First-principles data

TaNbW2O8 (space group Cmm2) by LAK => near-Fermi-level density of states (DOS, window half-width ≈ 0.4 eV) 0.334 states/eV per atom
tetragonal indium monotelluride(101) slab, 8.3 Å slab by rev-vdW-DF2 => valence band maximum below the vacuum level 4.59 eV
LaIr₃ (space group C2/m) by DFT (PBE) => near-Fermi-level density of states (DOS, window half-width ≈ 0.4 eV) 0.860 states/eV per atom
Rh₂Al₅ (space group P6₃/mmc), neutral Rh-site vacancy (V_Rh) (9-fold site), 28 atoms/cell by revPBE => near-Fermi-level density of states (DOS, window half-width ≈ 0.4 eV) 0.220 states/eV per atom
Ti₆MoWC₂N₂ (space group C2) by DFT (r2SCAN) => V/N 12.8 Å3/atom
cubic perovskite STO by TPSS => calculated band gap E_g 2.10 eV; vs expt.: band gap = 3.25 eV (perovskite, ellipsometry)
HfTi3N4 (space group R-3m), neutral Ti vacancy (site 1 of 2), 32-atom cell, from the pure elements by DFT (PBEsol) => formation energy E_f 3.99 eV
ordered In₀.₅Ga₀.₅Sb(11-20) slab (space group P3m1), 4.5 Å slab by DFT (PBE) => conduction band minimum below the vacuum level 3.51 eV
MoRu₃Si₄ (space group P-6m2) by DFT (PBE) => near-Fermi-level density of states (DOS, window half-width ≈ 0.4 eV) 0.524 states/eV per atom
Mn₂Co₂N (space group Cmmm), O at the N position (O_N), substituted fraction x = 1/5 by DFT (PBEsol) => unit-cell parameter a 5.676 Å, lattice parameter b 6.376 Å, c 2.761 Å, mean distance between the dopant and its 6 nearest neighbours 1.952 Å, ΔV/V (per-atom volumes) 0.794 %
FeCo₄(110) slab (space group I4/mmm), 3.5 Å slab by DFT (PBEsol) => specific surface energy 2.84 J m⁻²
NiCoO₂(11-20) slab (space group R-3m), 4.2 Å slab by DFT (PBEsol) => work function Φ 4.70 eV
WMoSTe₃ (space group C2/m), isolated sheet, layer count 1 by rVV10 (remark: doubtful) => valence band maximum below the vacuum level 4.80 eV
ZrPtSi2 (space group Pmn21) by optB88-vdW => calculated band gap E_g 0.00 eV
ordered Hf₀.₇₅Ti₀.₂₅S₂, isolated sheet by SCAN (remark: doubtful: it includes the strain energy of another functional's geometry) => formation energy from the elements -1.70 eV atom⁻¹
ordered Sn₀.₅Ge₀.₂₅Si₀.₂₅(11-20) slab (space group R3m), 4.2 Å slab, dangling bonds saturated with H by PW91 => conduction band minimum below the vacuum level 3.35 eV
BaIr₂P₂ (space group I4/mmm), Rb at the Ba position (Rb_Ba), substituted fraction x = 1/5 by r2SCAN+rVV10 (remark: doubtful: it includes the strain energy of another functional's geometry) => energy of substitution 1.33 eV
GaAl5N6 (space group P3m1), C substituting for N (site 5 of 6), 1 in 24 by PBE+D4 => calculated largest spacing between adjacent energy levels near the Fermi level 2.174 eV, calculated energy gap between occupied and unoccupied states 0.000 eV
Cu2S (space group P43212), (001) surface, 13.0 Å film by hybrid DFT (HSE06) => valence band maximum below the vacuum level 5.26 eV
CoAl7 (space group P2/m), (110) surface, 9.6 Å film by DFT (r2SCAN) => work function Φ 4.14 eV
W₆C₅(110) slab (space group C2/m), 4.4 Å slab by DFT (PBEsol) => near-Fermi-level density of states (DOS, window half-width ≈ 0.2 eV) 0.547 states/eV per atom
Li₂ZrRh₄Bi (space group R-3m), Ag at the Rh position (Ag_Rh) (14-fold site), doped with 25% silver by DFT (PBE) => near-Fermi-level density of states (DOS, window half-width ≈ 0.4 eV) 0.439 states/eV per atom
BaSrTi2O6 (space group Amm2), P substituting for O (site 3 of 3), 4.17% P by DFT (PBE) => total magnetic moment per cell 1 Bohr magnetons, maximum atom-resolved spin moment 0.320 Bohr magnetons
PbSnO₂ (space group P2₁/m), isolated sheet, 2 ML by HSE06@PBE => calculated band gap E_g 2.01 eV